DFT results

| formula | space group | system | method | remark | result | lab value |
|---|---|---|---|---|---|---|
| Sr2PtIn3Ga4 | P-4m2 | - | r2SCAN meta-GGA | doubtful | density of electronic states g(E) within roughly 0.2 eV on either side of the Fermi level 0.304 states/eV per atom | - |
| PbSn2ZnTe4 | P4mm | pressure: 4 GPa | optB88-vdW | - | density of electronic states g(E) within roughly 0.2 eV on either side of the Fermi level 0.198 states/eV per atom | - |
| Pd2Au3AgIn3 | P-62m | pressure: 5 GPa | HSE06 hybrid DFT | - | density of electronic states g(E) within roughly 0.2 eV on either side of the Fermi level 0.254 states/eV per atom | - |
| FeRh2Ge | Fm-3m | at the lattice parameters of FeCo2Ge | r2SCAN meta-GGA | - | density of electronic states g(E) within roughly 0.2 eV on either side of the Fermi level 0.874 states/eV per atom; average Fermi velocity 2.573 10⁵ m/s; electron spin polarization in an energy window around EF -72.11 %; largest local spin magnetic moment μ_spin 3.048 Bohr magnetons | - |
| MnCo3 | P-6m2 | at the lattice parameters of WCo3 | r2SCAN meta-GGA | - | density of electronic states g(E) within roughly 0.2 eV on either side of the Fermi level 0.927 states/eV per atom; average Fermi velocity 2.695 10⁵ m/s; electron spin polarization in an energy window around EF -68.39 %; largest local spin magnetic moment μ_spin 3.664 Bohr magnetons; orbital magnetic moment μL of the most magnetic species 0.004 Bohr magnetons | unstrained Co0.75Mn0.25 (alloy, Fm-3m): ordered moment = 0.6 μB (for Co, average moment) |
| Sc5PSe4 | I4/m | uniaxial strain ∥ [100]: +1.6% | vdW-DF-cx | - | density of electronic states g(E) within roughly 0.2 eV on either side of the Fermi level 0.498 states/eV per atom | - |
| AgCuCl6 | R-3 | pressure: 3 GPa | GFN1-xTB (tight binding) | - | density of electronic states g(E) within roughly 0.2 eV on either side of the Fermi level 0.636 states/eV per atom | - |
| NiMo8 | I4/mmm | - | DFT (PBEsol) | - | density of electronic states g(E) within roughly 0.2 eV on either side of the Fermi level 1.093 states/eV per atom; Hill shear modulus 87.27 GPa; E_VRH 236.1 GPa; elastic stiffness constant C11 374.6 GPa; elastic stiffness constant C12 213.0 GPa; elastic stiffness constant C13 204.3 GPa | - |
| Mo2S3 (dimolybdenum trisulfide) | P21/m | ε_biax = +1.5% in the (001) plane | r2SCAN meta-GGA | doubtful: the average over energy may be far from the value at the Fermi level itself, and can even change the other way | density of electronic states g(E) within roughly 0.2 eV on either side of the Fermi level 0.411 states/eV per atom | - |
| TiAgCo2 | P4/mmm | - | r²SCAN+SOC | doubtful | density of electronic states g(E) within roughly 0.2 eV on either side of the Fermi level 0.385 states/eV per atom; largest local spin magnetic moment μ_spin 1.103 Bohr magnetons; largest single-atom μ_orb (magnitude) 0.045 Bohr magnetons | - |
| CaMg | Pnma | - | r²SCAN+D4 | - | density of electronic states g(E) within roughly 0.2 eV on either side of the Fermi level 0.508 states/eV per atom | - |
| ScCoC2 | P4/nmm | - | WC | - | density of electronic states g(E) within roughly 0.2 eV on either side of the Fermi level 0.176 states/eV per atom | - |
| Zr2CoAu3 | P4mm | - | r2SCAN meta-GGA | - | density of electronic states g(E) within roughly 0.2 eV on either side of the Fermi level 0.336 states/eV per atom; electron spin polarization in an energy window around EF 5.93 %; largest local spin magnetic moment μ_spin 1.382 Bohr magnetons | - |
| Zr6WPd | I4/mmm | at the lattice parameters of Nb6WPd | mBEEF | - | density of electronic states g(E) within roughly 0.2 eV on either side of the Fermi level 1.132 states/eV per atom | - |
| Ti2ReSe2Te4 | P3m1 | - | DFT (PBEsol) | - | density of electronic states g(E) within roughly 0.2 eV on either side of the Fermi level 0.659 states/eV per atom; electron spin polarization in an energy window around EF 18.33 %; largest local spin magnetic moment μ_spin 0.268 Bohr magnetons | - |
| Mn3Si | Pm-3m | on the lattice of Mn3Ge | TM | - | density of electronic states g(E) within roughly 0.2 eV on either side of the Fermi level 1.082 states/eV per atom; average Fermi velocity 1.968 10⁵ m/s; electron spin polarization in an energy window around EF 41.10 %; largest local spin magnetic moment μ_spin 1.801 Bohr magnetons | unstrained Mn3Si (Heusler type, Fm-3m): ordered moment = 0.2 μB (for Mn, Mn II site, approximate) |